BaRh4O8 [R-3m]
functional: r²SCAN
magnetic moment per atom: 0.0 μB/atom

MgVF6 [C2/m]
functional: r2SCAN+U
formation energy relative to the convex hull: 0.0 meV atom⁻¹
volumetric mass density: 3.02 g/cm³

YAgO [Cmce]
functional: r²SCAN
hyperbolic bandwidth: 1.37 eV
interband ε_2 averaged over 800–2500 nm: 3.0

VPd9Ag2 [P4/mmm]
functional: r²SCAN
nearest-neighbour Pd–Pd distance: 2.71 Å
shortest V–Pd distance: 2.71 Å
shortest Pd–Ag distance: 2.77 Å

Ba2Au3Al4Ge [P-4m2]
functional: r²SCAN
total DOS at the Fermi energy calculated with SOC: 0.52 per eV per atom

SrAuZn2In [I4mm]
functional: r²SCAN
number of 5p electrons per indium atom in filled states: 3.2
band center ε_5p − E_F of occupied In states: -2.26 eV

Cs2AlU3O12 [R-3m]
functional: r²SCAN
hyperbolic bandwidth: 0.00 eV
interband ε_2 averaged over 800–2500 nm: 1.4

Fe-1212 (Sr2YCu2FeO7) [Ima2]
functional: r2SCAN+U
strontium electric field gradient (V_zz): -2.96 ×10²¹ V/m²
η of the EFG at Sr: 0.57
absolute value of the nuclear quadrupole coupling constant of strontium: 21.8 MHz
frequency of the uppermost Sr NQR line: 3.54 MHz
yttrium electric field gradient (V_zz): -2.91 ×10²¹ V/m²
η of the EFG at Y: 0.02

alpha-ZrSi [Pnma]
functional: r²SCAN
average QTAIM charge of Zr: 1.34 e
average QTAIM charge of Si: -1.34 e

HfAgB [Cmcm]
functional: r²SCAN
resistivity × MFP, worst axis: 60.3 ×10⁻¹⁶ Ω m²

tetragonal USi2
functional: r²SCAN
formation enthalpy: -0.4 eV per atom
expt.: formation enthalpy -131 kJ/mol (direct-reaction calorimetry)

CuRhO2 [P63/mmc]
functional: r²SCAN
m_e* in the ab plane: 0.64 m₀
electron effective mass along the c axis: 0.55 m₀

La3MoO6 [R-3]
functional: r2SCAN+U
Curie–Weiss θ: -4.3 K

AgAu7Zn2 [I4/mmm]
functional: r²SCAN
σ_abs/V for a small spherical nanoparticle in water at λ = 400–700 nm: 27 μm²/μm³
σ_abs/V for a small spherical nanoparticle in water at λ = 700–1350 nm: 1.8 μm²/μm³

Mg4In3Bi [Pmma]
functional: r²SCAN
hyperbolic bandwidth: 0.00 eV
interband ε_2 averaged over 800–2500 nm: 63

Sc6Cu5Ge [Immm]
functional: r²SCAN
450 nm reflectance: 36 %
550 nm reflectance: 40 %
633 nm reflectance: 42 %
650 nm reflectance: 43 %